First-principles data

compound; space group; system; functional; mean atomic volume [A^3/atom]; measured
L10 TiIr; -; [001] axis strained uniaxially by -1.6%; DFT (r2SCAN); 15; unstrained TiIr (P4/mmm): volume = 15.21 Å³/atom (diffraction)
AlB2-type titanium diboride; P6/mmm; -; rVV10; 9; volume = 8.59 Å³/atom (diffraction)
YAuOS; Cmme; -; DFT (PBEsol); 17; -
neptunium monosulfide; Fm-3m; -; DFT (LDA); 19; -
NbPtIn; P-62m; -; DFT (r2SCAN); 18; -
LiTiRhGe; F-43m; -; DFT (PBEsol); 13; -
Al4N2PAs; R3m; biaxially strained by +2.4% in the (11-20) plane; DFT (r2SCAN); 16; -
Ti4VN4; I4/m; -; r2SCAN+rVV10; 10; -
Cu3CaTe4; P-43m; -; hybrid DFT (HSE06); 26; -
Cs2PoBr6; Fm-3m; -; DFT (r2SCAN); 39; volume = 36.87 Å³/atom (diffraction)
RhAgP2O8; C2/m; +2% biaxial strain in the (001) plane; MACE-MPA-0 (machine-learned potential); 13; -
silicon carbide; P-3m1; -; hybrid DFT (HSE06); 11; SiC (R3m): volume = 10.35 Å³/atom (diffraction)